Computed values

Q: What does LAK give for GaIn5As3Sb3 in Pmm2 (+3.6% uniaxial strain along [100], other dimensions held) (remark: doubtful: the gap is so narrow that the bands may be crossed or inverted)?
A: The calculated lowest direct bandgap is 0.113 eV.

Q: What does GGA-PBEsol give for hafnon (HfSiO4) (uniaxial [110] strain of -0.75%)?
A: The calculated lowest direct bandgap is 5.773 eV.

Task: estimate the LDA result for Cs3NbO2S2 in No. 44.
Answer: calculated lowest direct bandgap 2.784 eV

Experimentally, Sr2YTaO6 (P21/c) has a band gap of 4.7 eV (powder, diffuse reflectance).
Task: estimate the HSE result for double perovskite Sr2YTaO6.
Answer: calculated lowest direct bandgap 5.479 eV

Q: What does HSE give for C10H10Cl2N2Pd in C2/m?
A: The calculated lowest direct bandgap is 3.944 eV.

Task: estimate the PBE0@PBE result for K3SeO4F in No. 140 (+2.25% shear deformation between [100] and [001]).
Answer: calculated lowest direct bandgap 7.072 eV

Task: estimate the DD-r²SCANH result for C20H16Br2 in No. 2 (at p = 3 GPa).
Answer: calculated lowest direct bandgap 5.233 eV

Task: estimate the rVV10 result for C16F8I2 in P21/c.
Answer: calculated lowest direct bandgap 2.048 eV

Task: estimate the HSE result for Ga4Al4P5As3 in No. 25 (at p = 4 GPa).
Answer: calculated lowest direct bandgap 2.133 eV and median optical transition energy 5.387 eV

Q: What does HSE06+D3(BJ) give for C22H4F8O2 in No. 2?
A: The calculated lowest direct bandgap is 2.901 eV.

Task: estimate the HSE result for Zn4SSePo2 in No. 121 (uniaxial [110] strain of +2%).
Answer: calculated lowest direct bandgap 0.905 eV

Task: estimate the r²SCANh result for C6H2F4O2 in P21/c (at 1 GPa).
Answer: calculated lowest direct bandgap 4.106 eV

Task: estimate the HSE result for PbGe2Cl6 in C2/m.
Answer: calculated lowest direct bandgap 3.812 eV

Q: What does QSGW give for Ca2ScTaO6 in Fm-3m?
A: The calculated lowest direct bandgap is 6.297 eV.

Measurements on MgZn2O3 (alloy, P63mc) find a band gap of 3.99 eV (film, optical transmission).
Q: What does r²SCAN give for MgZn2O3 in No. 156 (uniaxial [11-20] strain of +2.4%)?
A: The calculated lowest direct bandgap is 1.665 eV.

Measurements on BaTiO3 (tetragonal, P4mm) find a smallest direct gap of 3.13 eV (single crystal, 298 K, from k^2 extrapolation, optical absorption edge).
Q: What does GGA-PBEsol give for BaTiO3 in P21/m?
A: The calculated lowest direct bandgap is 3.710 eV.

Task: estimate the r²SCAN+D3(BJ) result for ZrSe3 in No. 11.
Answer: calculated lowest direct bandgap 0.899 eV

Q: What does HISS give for C38H52N2Te2 in No. 2?
A: The calculated lowest direct bandgap is 2.404 eV.

Experimentally, unstrained HfSe2 (1T, P-3m1) has a smallest direct gap of 2.02 eV (reflectivity).
Task: estimate the ωB97X result for 1T-HfSe2 in No. 164 (+1.12% shear deformation between [11-20] and [1-100]).
Answer: calculated lowest direct bandgap 6.436 eV

In experiments on RbCl (Fm-3m), the band gap is 8.3 eV.
Q: What does WC give for rock-salt RbCl?
A: The calculated lowest direct bandgap is 5.003 eV.

Q: What does HSE give for InGa2BN4 in No. 115?
A: The calculated lowest direct bandgap is 2.357 eV.

Q: What does HSE06+D3(BJ) give for C4O6 in No. 14?
A: The calculated lowest direct bandgap is 4.937 eV.

Q: What does r²SCANh give for TlAlO2 in No. 46 (lattice fixed to that of TlGaO2)?
A: The calculated lowest direct bandgap is 3.894 eV.

Task: estimate the HSE result for Pb3CdSnTe5 in No. 160 (+0.8% (0001) biaxial strain).
Answer: calculated lowest direct bandgap 0.983 eV

Q: What does LDA give for PbZn2S3 in No. 156?
A: The calculated lowest direct bandgap is 1.254 eV.

Task: estimate the TM result for C18H10F3NO6S4 in No. 2 (at p = 3 GPa).
Answer: calculated lowest direct bandgap 1.028 eV

Task: estimate the DSH result for AlNbO4 in No. 18 (-0.5% (100) biaxial strain).
Answer: calculated lowest direct bandgap 4.860 eV

Q: What does r²SCAN give for NaBaAs in No. 189?
A: The calculated lowest direct bandgap is 1.201 eV.

Measurements on unstrained SnS2 (P-3m1) find a smallest direct gap of 2.88 eV (optical measurement).
Q: What does GGA-PBEsol give for SnS2 in No. 227 (+2.4% shear deformation between [001] and [110])?
A: The calculated lowest direct bandgap is 1.084 eV.

Experimentally, PbV2O6 (Pnma) has a band gap of 2.6 eV.
Task: estimate the r²SCAN0 result for PbV2O6 in No. 162.
Answer: calculated lowest direct bandgap 2.498 eV

Q: What does DD-PBE0 give for C10H6O6 in No. 15?
A: The calculated lowest direct bandgap is 4.603 eV.

Task: estimate the HSE result for CaPb2Te3 in No. 71 (+1% strain along [010], no Poisson relaxation).
Answer: calculated lowest direct bandgap 1.880 eV